With r²SCAN, we obtain for monoclinic NiAuTe (space group C2/m) a formation energy per atom of -0.09 eV/atom.
Calculations on SrNbVO6 (space group P21/c) with r²SCAN yield a formation energy per atom of -2.93 eV/atom.
With r²SCAN, we obtain for Ca2MoCu (space group P4/nmm) (remark: the magnetic order is undecided) a total magnetic moment per atom of 0.11 Bohr magnetons per atom.
With PBEsol+DMFT at 600 K with a fixed double counting, we obtain for BaCo2N2 (space group P-3m1) (double counting: fixed, bands: pbesol, kelvin: 600) a magnetic-ion contribution to the states at the poorer edge of the DMFT gap (0 if there is no gap or a wide band sets it) of 0.00 %.
Calculations on CoBaTe3 (space group P21/c, No. 14) with r²SCAN yield a formation energy per atom of -0.87 eV/atom.
With HSE06, we obtain for rhombohedral AlWO<sub>3</sub> (space group R-3) a calculated minimum direct band gap of 0.97 eV.
With r²SCAN, we obtain for rhombohedral InRuO<sub>3</sub> (space group R3c) a total magnetic moment per atom of 0.20 Bohr magnetons per atom.
Calculations on the tetragonal MgHgTe<sub>2</sub> (101) surface (space group I-42d) with r2SCAN+rVV10 yield a specific surface energy of 0.44 J/m².
Calculations on Zn2Os2O7 (space group I4122) with r²SCAN yield a crystal density of 8.31 g/cc, an E<sub>compound</sub> − E<sub>competing</sub> phases of 116 meV/atom and an E<sub>coh</sub> of 4.74 eV/atom.
With r²SCAN, we obtain for orthorhombic WMo (space group Cmmm) a total magnetic moment per atom of 0.00 Bohr magnetons per atom.
Calculations on trigonal LuO (lutetium monoxide) (space group P-3m1) with r²SCAN yield a crystal density of 9.17 g/cc and an E<sub>coh</sub> of 6.69 eV/atom.
Calculations on monoclinic Gd<sub>2</sub>IrO<sub>5</sub> (space group P2<sub>1</sub>/c) with r²SCAN (remark: the magnetic order is undecided) yield a total magnetic moment per atom of 0.12 Bohr magnetons per atom.
In the lab, NiS (hexagonal NiAs-type, low-temperature phase, P63/mmc) shows a band gap of 0.15 eV (single crystal, optical reflectivity). Calculations on millerite (NiS) (space group R3m) with r²SCAN yield a calculated E<sub>g</sub> of 0.00 eV.
Calculations on CsFeTe2 (space group I-4m2) with r2SCAN+rVV10 yield a bulk modulus K of 28 GPa.
Calculations on orthorhombic SrZrSi (space group Pmmn) with r²SCAN yield a crystal density of 4.02 g/cc, an E<sub>compound</sub> − E<sub>competing</sub> phases of 53 meV/atom, an E<sub>coh</sub> of 4.67 eV/atom and a N(E<sub>F</sub>) of 0.23 per eV per atom.
Calculations on Bi2IrO7 (space group Imma) with r2SCAN+rVV10 yield a calculated E<sub>g</sub> of 0.00 eV.
Calculations on trigonal Co<sub>2</sub>In<sub>2</sub>Si<sub>3</sub> (space group P-3m1) with r²SCAN yield a V/N of 16.2 Å3/atom.
Calculations on monoclinic MgTi<sub>3</sub>Se<sub>6</sub> (space group C2/m) with r2SCAN+rVV10 (remark: the magnetic order is undecided) yield a total magnetic moment per atom of 0.00 Bohr magnetons per atom.
With r²SCAN, we obtain for Ag4CdFe2SnO8 (space group P2/c) a V/N of 13.6 Å3/atom.
Calculations on tetragonal WCoPt<sub>2</sub> (space group I4/mmm) with revTPSS yield a crystal density of 18.95 g/cc and a N(E<sub>F</sub>) of 1.17 per eV per atom.
Calculations on tetragonal CdGeBi<sub>2</sub> (space group I-42d) with r²SCAN yield a crystal density of 7.19 g/cc, an E<sub>compound</sub> − E<sub>competing</sub> phases of 128 meV/atom, an E<sub>coh</sub> of 2.24 eV/atom and a N(E<sub>F</sub>) of 0.07 per eV per atom.
Calculations on the orthorhombic PtCdIn<sub>2</sub> (111) surface (space group Cmcm) with r²SCAN yield a work function φ of 4.00 eV.
Calculations on trigonal CeSi<sub>2</sub>O<sub>6</sub> (space group P-31m) with r²SCAN yield a bulk modulus K of 221 GPa.
With PBEsol, we obtain for orthorhombic Ti<sub>2</sub>Co<sub>2</sub>NiCuInSn (space group Pmm2) a crystal density of 8.53 g/cc, an E<sub>compound</sub> − E<sub>competing</sub> phases of 39 meV/atom and a N(E<sub>F</sub>) of 0.54 per eV per atom.
Calculations on triclinic Y<sub>2</sub>SbO<sub>5</sub> (space group P-1) with r2SCAN+rVV10 yield a crystal density of 5.77 g/cc, an E<sub>compound</sub> − E<sub>competing</sub> phases of 73 meV/atom and an E<sub>coh</sub> of 6.29 eV/atom.
Calculations on Mn3MoO6 (space group R3) with HSE06 yield a calculated E<sub>g</sub> of 2.25 eV.
With r²SCAN, we obtain for hexagonal VCo<sub>7</sub> (space group P-6m2) a crystal density of 8.87 g/cc, an E<sub>compound</sub> − E<sub>competing</sub> phases of 66 meV/atom, an E<sub>coh</sub> of 4.69 eV/atom and a N(E<sub>F</sub>) of 0.81 per eV per atom.
Calculations on FePb2Sb (space group C2/m) with r2SCAN+rVV10 yield a formation energy per atom of 0.03 eV/atom.
With r²SCAN, we obtain for tetragonal Sc<sub>2</sub>FeRh<sub>4</sub>SiB<sub>2</sub> (space group P4/mbm) (remark: the magnetic order is undecided) a total magnetic moment per atom of 0.03 Bohr magnetons per atom.
Calculations on the cubic Tb<sub>3</sub>SnB (310) surface (space group Pm-3m) with r²SCAN yield a work function φ of 3.02 eV.
Calculations on cubic LaZrO<sub>2</sub> (space group Fd-3m) with r²SCAN yield a V/N of 14.2 Å3/atom.
With r²SCAN, we obtain for CuSCN (space group P63mc) a bulk modulus K of 53 GPa.